{"compound": "monoclinic LaYSc2O6", "space_group": "Cm, no. 8", "system": "uniaxial strain ∥ [100]: +0.75%", "method": "DFT-r2SCAN", "volume [Å³/atom]": 13}
{"compound": "monoclinic Sn2Ge2SeTe3", "space_group": "Pm, no. 6", "system": "uniaxial [100] strain of -2.25%, laterally clamped", "method": "rev-vdW-DF2", "energy relative to the unstrained cell [meV/atom]": 1.783, "uniaxial stress, positive in tension [GPa]": -0.858}
{"compound": "rhombohedral MnTe", "space_group": "R-3m, no. 166", "method": "PW91", "remark": "doubtful", "density of states within about 0.4 eV of the Fermi level [states/eV per atom]": 0.247}
{"compound": "tetragonal GaAl2As3", "space_group": "I-4m2, no. 119", "system": "at the lattice parameters of GaAl2P3", "method": "DFT-PBEsol", "shear modulus (Hill average) [GPa]": 40.07, "Young's modulus (Hill average) [GPa]": 107.7, "elastic constant C11 [GPa]": 179.4, "elastic constant C12 [GPa]": 67.95, "elastic constant C13 [GPa]": 97.60}
{"compound": "trigonal MnFePtCo9", "space_group": "P3m1, no. 156", "method": "MACE-MPA-0 (machine-learned potential)", "remark": "without LO-TO splitting", "highest zone-center phonon frequency [cm-1]": 232}
{"compound": "trigonal HfZrTiN3", "space_group": "P3m1, no. 156", "method": "MACE-MPA-0 (machine-learned potential)", "shear modulus (Hill average) [GPa]": 135.9, "Young's modulus (Hill average) [GPa]": 347.2, "elastic constant C11 [GPa]": 438.2, "elastic constant C12 [GPa]": 162.2, "elastic constant C13 [GPa]": 180.5, "elastic constant C33 [GPa]": 417.5}
{"compound": "trigonal ordered MoSe0.5Te1.5", "space_group": "P3m1, no. 156", "system": "under biaxial strain of +2.4% in the (0001) plane", "method": "rev-vdW-DF2", "theoretical smallest direct gap [eV]": 0.660}
{"compound": "orthorhombic Ti2SnO6", "space_group": "C222, no. 21", "method": "DFT-PBE", "remark": "without LO-TO splitting", "highest zone-center phonon frequency [cm-1]": 937}
{"compound": "hexagonal Laves phase NbFe2", "method": "TPSS", "density of states within about 0.4 eV of the Fermi level [states/eV per atom]": 1.279, "spin polarisation near the Fermi level [%]": -4.24, "largest spin moment on one atom [μB]": 1.293}
{"compound": "2H-WSe2", "method": "rVV10", "volume [Å³/atom]": 22, "experimental value": "volume = 20.26 Å³/atom (diffraction)"}
{"compound": "hexagonal VNb2CN2", "space_group": "P-6m2, no. 187", "method": "MACE-MPA-0 (machine-learned potential)", "elastic constant C44 [GPa]": 68.72, "Poisson's ratio (Hill average)": 0.338, "longitudinal speed of sound in a polycrystal [km/s]": 7.608, "transverse speed of sound in a polycrystal [km/s]": 3.767, "elastic Debye temperature [K]": 575.9}
{"compound": "rhombohedral BaTiO3", "space_group": "R3m", "system": "-1.5% biaxial strain in the (0001) plane", "method": "GLLB-SC", "mean electron effective mass [m_e]": 0.98, "experimental value": "BaTiO3 (P4mm): electron mass = 6.5 m_e (n-type)"}
{"compound": "rhombohedral Re2Pt2SnSb", "space_group": "R3m, no. 160", "method": "PET-OMat-S (machine-learned potential)", "volume [Å³/atom]": 20}
{"compound": "Hg3ZnCdSeTe4", "space_group": "Cm", "method": "Stillinger-Weber (force field)", "volume [Å³/atom]": 31}
{"compound": "monoclinic ordered WS1.25Se0.75", "space_group": "Pm, no. 6", "system": "Pm site ordering, fraction of unlike pairs = 46%", "method": "r2SCAN0", "remark": "doubtful: it includes the strain energy of another functional's geometry", "energy relative to the Pm order with 25% unlike pairs [meV/atom]": -3.954}
{"compound": "MoTe2", "system": "sheet, biaxial strain ε∥ = -1%", "method": "DFT-PBE", "remark": "doubtful", "mean electron effective mass [m_e]": 0.61}
{"compound": "hexagonal ZnSe", "system": "under biaxial strain of +1% in the (0001) plane", "method": "DFT-PBE", "energy relative to the unstrained cell [meV/atom]": 1.080, "mean in-plane stress, positive in tension [GPa]": 1.139}
{"compound": "rhombohedral Ga2CS", "space_group": "R-3m, no. 166", "method": "PET-MAD-S 1.6 (machine-learned potential)", "lowest optical phonon at the zone centre (negative if imaginary) [cm⁻¹]": 63.92}
{"compound": "tetragonal Cr2HF", "space_group": "P-4m2, no. 115", "system": "at 6 GPa", "method": "DFT-PBEsol", "remark": "not the ground state", "density of states within about 0.2 eV of the Fermi level [states/eV per atom]": 1.089, "mean Fermi velocity [10⁵ m/s]": 1.765, "spin polarisation near the Fermi level [%]": 54.92, "largest spin moment on one atom [μB]": 1.340}
{"compound": "monoclinic TaNb5N6", "space_group": "C2/m, no. 12", "method": "MACE-MPA-0 (machine-learned potential)", "lowest optical phonon at the zone centre (negative if imaginary) [cm⁻¹]": 101.1}
{"compound": "Hg3Bi2S2Cl8", "space_group": "C2/m", "system": "-2% biaxial strain in the (001) plane", "method": "PBE0@PBE", "theoretical band gap [eV]": 4.8, "experimental value": "unstrained Hg3Bi2S2Cl8 (C2/m): band gap = 3.26 eV (optical measurement)"}
{"compound": "AuBiSn2O6", "space_group": "Pmm2", "method": "PBE0@PBE", "theoretical smallest direct gap [eV]": 2.184}
{"compound": "orthorhombic K3CoGe4", "space_group": "Pmmn, no. 59", "method": "DFT-PBE", "net magnetic moment [μB/atom]": 0.1}
{"compound": "orthorhombic WCrO6", "space_group": "Cmm2, no. 35", "method": "LAK", "mean electron effective mass [m_e]": 1.16}
{"compound": "monoclinic RhAg2Cu2Al5", "space_group": "Cm, no. 8", "system": "[001]–[010] shear strain: +3%", "method": "DFT-PBE", "theoretical band gap [eV]": 0.0}
{"compound": "trigonal HfZrVN3", "space_group": "P3m1, no. 156", "system": "under biaxial strain of -0.8% in the (0001) plane", "method": "DFT-PBEsol", "remark": "doubtful", "density of states within about 0.2 eV of the Fermi level [states/eV per atom]": 0.484, "energy relative to the unstrained cell [meV/atom]": 1.876, "mean in-plane stress, positive in tension [GPa]": -3.637}
{"compound": "cubic ZrO2", "method": "r2SCAN+rVV10", "bulk modulus [GPa]": 262, "experimental value": "ZrO2 (cubic, Fm-3m): bulk modulus = 239 GPa (film, nanostructure, nanocrystalline, 5-10 nm grains, stabilizer-free, derived from indentation, nanoindentation)"}
{"compound": "rhombohedral ScBiAl2O6", "space_group": "R3, no. 146", "system": "uniaxial strain ∥ [0001]: -0.8%", "method": "DFT-PBE", "static dielectric constant": 29}
{"compound": "rhombohedral AuAg3In", "space_group": "R3m, no. 160", "system": "under biaxial strain of -0.75% in the (0001) plane", "method": "DFT-PBEsol", "volume [Å³/atom]": 18}
{"compound": "LaPrCl6", "space_group": "P-6", "system": "+1.6% biaxial strain in the (0001) plane", "method": "DFT-HSE06", "theoretical band gap [eV]": 4.5}
{"compound": "orthorhombic CsBaVO3", "space_group": "Cmce, no. 64", "method": "PBE+U", "net magnetic moment [μB/atom]": 0.0}
{"compound": "B6P", "space_group": "R-3m", "system": "+2% biaxial strain in the (10-10) plane", "method": "DFT-PBEsol", "volume [Å³/atom]": 9}